Calculated properties

According to optB88-vdW, rhombohedral Sb2Te3 (R-3m) (uniaxial strain ∥ [1-100]: -1.6%) has a volume of 33 Å³ per atom. Experiment gives unstrained Sb2Te3 (R-3m) a volume of 31.24 Å³/atom (diffraction).
At the PBEsol level, MgHg2Sn2Se5 (R3m) shows a volume of 24 Å³ per atom.
At the LDA level, Pb2Hg4STe5 (P3m1) shows a volume of 35 Å³ per atom.
According to SCAN, TaRuAs (F-43m) has a volume of 17 Å³ per atom.
According to SG4, cubic inverse perovskite Sr3GeO has a volume of 25 Å³ per atom. Experiment gives Sr3GeO (Pnma) a volume of 25.73 Å³/atom (diffraction).
At the BEEF-vdW level, Ti3VNiZn (Imm2) shows a volume of 15 Å³ per atom.
According to r2SCAN, Mo3C (Immm) has a volume of 13 Å³ per atom.
At the PBEsol level, antiperovskite Mg3NBi shows a volume of 17 Å³ per atom.